Simulation summary

MnCo3 (Pm-3m), on the lattice of MnZn3
functional: LDA (VWN)
net magnetic moment μ: 2.00 μB/atom
expt.: unstrained Co0.75Mn0.25 (alloy, Fm-3m): saturation moment per atom = 0.5 μB (magnetisation)

cubic strontium nickel molybdate, +3% shear strain between [001] and [110]
functional: PBEsol
remark: doubtful
net magnetic moment μ: 0.20 μB/atom

Sb2RuAlO6 (C2/m), at 12 GPa
functional: LDA
net magnetic moment μ: 0.00 μB/atom

La2Mn2O3Se2 (I4/mmm), -2% uniaxial strain along [100]
functional: r2SCAN
net magnetic moment μ: 0.00 μB/atom

O4 Ta1 Ti1 (P-42_1m, tetragonal), -1.5% biaxial strain in the (001) plane
functional: HSE06
net magnetic moment μ: 0.17 μB/atom

LaVBiO6 (P-31c)
functional: PBE+U
net magnetic moment μ: 0.00 μB/atom

Fe2Pt3PdNi2 (Pmm2)
functional: r2SCAN
net magnetic moment μ: 1.25 μB/atom

Co2 Cu1 Ni1 (Imm2, orthorhombic), +2.4% shear strain between [100] and [010]
functional: PBEsol
net magnetic moment μ: 0.96 μB/atom